First-principles data

We ran HSE06 on Ca15NiIr4O24 (C2) and found that its calculated band gap is 1.14 eV.
We ran HSE06 on monoclinic AuGaS2 (Cc) and found that its calculated band gap is 2.14 eV.
When Ba3Ge2As4 (C2/c) is calculated with HSE06, the calculated band gap is 0.34 eV.
When monoclinic Sr2RhTeO6 (C2/m) is calculated with HSE06, the calculated band gap is 2.28 eV.
We ran HSE06 on monoclinic Cs3Mn2O4 (P21/c) and found that its calculated band gap is 2.69 eV.
When hexagonal Ag5Mg3F12 (P-62m) is calculated with HSE06, the calculated band gap is 0.00 eV.
We ran r²SCAN+rVV10 on C16H18O4 (P-1) and found that its calculated band gap is 3.44 eV.
In the lab, Sr2ZnMoO6 (I4/m) shows a band gap of 2.7 eV (powder, diffuse reflectance). We ran GW (G₀W₀@r²SCAN) on double perovskite Sr2ZnMoO6 (I4/m) and found that its calculated band gap is 3.98 eV.
When tetragonal LiNb8O10 (I41/amd) is calculated with r²SCAN, the calculated band gap is 0.00 eV.
We ran HSE06 on trigonal NaTlNiF6 (P-31c) and found that its calculated band gap is 3.75 eV.
We ran HSE06 on Cs2NaCmF6 (Fm-3m) and found that its calculated band gap is 6.49 eV.
We ran r²SCAN on monoclinic RhPtGe2 (P21/m) and found that its calculated band gap is 0.00 eV.
We ran HSE06 on monoclinic LiSi2BO6 (P21) and found that its calculated band gap is 7.61 eV.
When orthorhombic Ag3P2O7 (Imma) is calculated with r²SCAN, the calculated band gap is 0.21 eV.
We ran r²SCAN+rVV10 on monoclinic C10H20F2N2O2Si2 (P21/c) and found that its calculated band gap is 5.15 eV.
When Sr2Pt3AuBi4 (P-4m2) is calculated with r²SCAN+rVV10, the calculated band gap is 0.00 eV.